Computed values

monoclinic PbS3 [P21/m]
functional: r2SCAN
average volume per atom: 27 A^3/atom

Sr2PtAs2 [Cmc21]
functional: r2SCAN
average volume per atom: 26 A^3/atom

Ba4CoNbO8 [Cmmm]
functional: r2SCAN
average volume per atom: 16 A^3/atom

orthorhombic Zr2TaC2 [Pmmm]
functional: r2SCAN
average volume per atom: 15 A^3/atom

hexagonal Sc5Cd4 [P63/mcm]
functional: r2SCAN
average volume per atom: 23 A^3/atom

monoclinic Li4Ni3V3Sb2O16 [C2/m]
functional: r2SCAN+U
average volume per atom: 11 A^3/atom

monoclinic Zr2TaTe6 [C2/m]
functional: optB86b-vdW
average volume per atom: 29 A^3/atom

Pt3Ga7 [Im-3m]
functional: r2SCAN
average volume per atom: 17 A^3/atom

orthorhombic Sr2AlGe3 [Pnma]
functional: r2SCAN+rVV10
average volume per atom: 25 A^3/atom

monoclinic Na2Fe2Ge2N [C2/m]
functional: r2SCAN
average volume per atom: 16 A^3/atom

tetragonal YPt3Ge [P4mm]
functional: r2SCAN+rVV10
average volume per atom: 18 A^3/atom

tetragonal Pa3Al [I4/mmm]
functional: r2SCAN
average volume per atom: 23 A^3/atom

Ta3Nb5 [P4/mmm]
functional: r2SCAN
average volume per atom: 18 A^3/atom

monoclinic AgPdZr2F11 [C2/m]
functional: r2SCAN
average volume per atom: 16 A^3/atom
measured: volume 15.31 Å³/atom (diffraction)

tetragonal Tb3Zn2 [I4/mmm]
functional: r2SCAN+rVV10
average volume per atom: 24 A^3/atom

monoclinic NpRuGa2 [P21/m]
functional: r2SCAN
average volume per atom: 18 A^3/atom

triclinic Y17Ir6SbO36 [P1]
functional: r2SCANh
average volume per atom: 13 A^3/atom

tetragonal Ca6Pd5 [I4/mmm]
functional: r2SCAN
average volume per atom: 23 A^3/atom

monoclinic CuGaOSe [P21/c]
functional: r2SCAN
average volume per atom: 18 A^3/atom

orthorhombic AcPt2In [Pnma]
functional: r2SCAN
average volume per atom: 24 A^3/atom

alpha-BaZn2As2 [Pnma]
functional: r2SCAN
average volume per atom: 23 A^3/atom
measured: volume 23.19 Å³/atom (diffraction)

tetragonal Ag2Cu2O3 [I41/amd]
functional: r2SCAN
average volume per atom: 13 A^3/atom
measured: volume 13.22 Å³/atom (diffraction)

trigonal SmHf2N3 [P-3m1]
functional: r2SCAN
average volume per atom: 13 A^3/atom

tetragonal Fe3Ni4 [I4/mmm]
functional: r2SCAN
average volume per atom: 11 A^3/atom